{"formula": "Zr6AlGaN2", "sg": "Amm2", "xc": "LDA", "remark": "doubtful: it includes the strain energy of another functional's geometry", "formation enthalpy [eV atom⁻¹]": -1.30}
{"formula": "HfZrS3Se", "sg": "Pm", "xc": "vdW-DF2", "formation enthalpy [eV atom⁻¹]": -1.68}
{"formula": "LaTaO4", "sg": "Cmc21", "case": "+3% uniaxial strain along [100]", "lab value": "LaTaO4 (Cmc21): a = 3.946, b = 14.706, c = 5.664 Å (diffraction, on the paper's own axes)", "xc": "r2SCAN", "unit cell dimension a [Å]": 4.074, "unit-cell parameter b [Å]": 14.68, "c-axis lattice parameter [Å]": 5.560, "ρ [g/cm³]": 7.669, "nearest-neighbor distance averaged over all atoms [Å]": 2.029, "shortest center-to-vertex distance in the Ta coordination polyhedron [Å]": 1.905}
{"formula": "Cu₂Ni₅V", "sg": "No. 139", "case": "biaxially strained by +1.2% in the (001) plane", "xc": "r2SCAN", "near-Fermi-level density of states (DOS, window half-width ≈ 0.2 eV) [states/eV per atom]": 0.634, "total energy per atom referenced to zero strain [meV/atom]": 1.741, "half-trace of the in-plane stress tensor (compression negative) [GPa]": 2.197}
{"formula": "C₁₀H₈Cl₂AgI₂N₂", "sg": "No. 2", "case": "biaxially strained by -1.2% in the (001) plane", "xc": "r²SCAN+D3(BJ)-ATM", "near-Fermi-level density of states (DOS, window half-width ≈ 0.4 eV) [states/eV per atom]": 0.110, "total energy per atom referenced to zero strain [meV/atom]": 0.296, "half-trace of the in-plane stress tensor (compression negative) [GPa]": -0.295}
{"formula": "MgLa₂BaS₅", "sg": "No. 140", "case": "+2% strain along the [110] axis, no transverse cell relaxation", "xc": "r2SCAN", "me* [m_e]": 0.56}
{"formula": "Al₃Cu₂CoTaScLi", "sg": "No. 6", "case": "biaxially strained by +1.6% in the (001) plane", "xc": "PBEsol", "calculated Eg [eV]": 0.00}
{"formula": "WMo2CrC4", "sg": "Imm2", "case": "Imm2 order with 67% unlike pairs", "xc": "SCAN+rVV10", "remark": "doubtful: it includes the strain energy of another functional's geometry", "formation enthalpy [eV atom⁻¹]": -0.03}